K2TeS2 (space group Cmc21) was studied in HLE16, where its calculated smallest direct gap equals 1.479 eV.

Cs2SbOF5 (space group I4mm) (on the lattice of Cs2BiOF5) was studied in GW (G₀W₀@r2SCAN), where its calculated smallest direct gap equals 6.880 eV.

Pb3S4 (space group Pbam) was studied in DFT-PBEsol, where its formation energy equals -0.3 eV per atom.

CdZn2S3 (space group Cc) (at 2 GPa) was studied in DFT-r2SCAN, where its volume equals 21 Å³ per atom.

YInO2S (space group P4mm) was studied in DFT-PBEsol (remark: without LO-TO splitting), where its highest zone-center phonon equals 546 cm⁻¹.

Within SOGGA, Si2Al (space group P4/mmm) is found to have a volume of 15 Å³ per atom.

Within optB86b-vdW, TlRbBi2S4 (space group C2) (remark: doubtful: it includes the strain energy of another functional's geometry) is found to have a formation energy of -0.6 eV per atom.

Within HISS+SOC, Sc2CaSnO6 (space group R3) is found to have a calculated smallest direct gap of 6.354 eV.

CaCdHgF6 (space group Imm2) was studied in DD-PBE0, where its calculated band gap equals 6.7 eV.

Within SG4, molybdenum trioxide (space group P-421m) is found to have a volume of 14 Å³ per atom. As measured, MoO3 (Pnma) has a volume of 12.68 Å³/atom (293 K, diffraction).

Within DFT-r2SCAN, LaLuP2 (space group R-3m) is found to have a volume of 24 Å³ per atom.

VMo2W3 (space group P4/mmm) (on the lattice of VNb2W3) was studied in DFT-r2SCAN, where its lowest optical phonon at the zone centre (negative if imaginary) equals 86.51 cm⁻¹.